Computed values

crystal & space group & case & method & remark & result & measured \\
\hline
GdSb & Fm-3m & (001) surface, 9.2 Å film & DFT-LDA & - & surface energy σ 0.7 J/m² & - \\
CoNiCu2Al6 & P3m1, no. 156 & Li substitutional on Cu (next to 8 Al and 3 Co), site fraction 1/6 & DFT-LDA & - & density of states within about 0.4 eV of the Fermi energy 0.242 states/eV per atom & - \\
Mo2S3Se & C2/m, no. 12 & ultrathin sheet, 2 monolayers & DFT-LDA & - & cleaving energy 0.4 J/m² & - \\
C15 HfFe2 & Fd-3m & neutral Hf-on-Fe antisite, 24-atom cell & DFT (PBE) & - & density of states within about 0.4 eV of the Fermi energy 0.840 states/eV per atom; electron spin polarization in an energy window around EF -5.74 %; total spin moment per cell 22.17 Bohr magnetons; largest local spin magnetic moment μ_spin 1.865 Bohr magnetons & - \\
rutile SnO2 & P42/mnm & Al substituting for Sn, 1 in 8 & SevenNet-0 (machine-learned potential) & - & energy of substitution -1.9 eV & - \\
Co2C & Pnnm, no. 58 & (100) facet, 10.8 Å thick film & DFT-LDA & doubtful: it includes the strain energy of another functional's geometry & surface energy σ 3.0 J/m² & - \\
NiFe & - & (101) film, about 10 Å thick ({111} on the underlying cubic axes), with Al for the outermost Fe & DFT (PBE) & - & magnetization M 1.0 μ_B/atom & - \\
Si5C3Ge2 & Cm, no. 8 & - & r2SCAN meta-GGA & doubtful: it includes the strain energy of another functional's geometry & E_form 0.2 eV per atom & - \\
CrB-type VB & - & (001) facet, 5.9 Å thick film & DFT (PBE) & - & workfunction 4.0 eV & - \\
Li2O & Fm-3m & neutral O interstitial, 48-atom cell & DFT (PBEsol) & - & calculated widest band gap in the vicinity of the Fermi level 4.041 eV; calculated E_LUMO − E_HOMO 4.041 eV & undoped Li2O (Fm-3m): optical gap 6.6 eV (optical absorption) \\
Bi2Sb2Se3Te3 & - & neutral Te vacancy (next to 3 Sb) in a sheet, 20 atoms per supercell & HSE06@PBE & - & calculated widest band gap in the vicinity of the Fermi level 0.727 eV; calculated E_LUMO − E_HOMO 0.306 eV & - \\
Al & - & (311) facet, 3.6 Å thick film & DFT (PBEsol) & - & surface energy σ 1.2 J/m² & Al (fcc, Fm-3m): mean surface energy 1.169 J/m² (polycrystal, ultrasonic measurement) \\
C54 TiSi2 & Fddd & (001) surface, 12.8 Å film & PW91 & - & density of states within about 0.2 eV of the Fermi energy 0.563 states/eV per atom & - \\
B1 AlN & - & (110) facet, 21.5 Å thick film & r2SCAN meta-GGA & - & calculated lowest direct bandgap 1.699 eV & AlN (F-43m): smallest direct gap 5.93 eV (film, spectroscopic ellipsometry) \\
YCoC2 & Amm2, no. 38 & (010) facet, 11.3 Å thick film & revPBE & - & density of states within about 0.2 eV of the Fermi energy 0.392 states/eV per atom & - \\
Nb2GaC MAX phase & P63/mmc, no. 194 & - & DFT-LDA & - & density of states within about 0.4 eV of the Fermi energy 0.415 states/eV per atom & - \\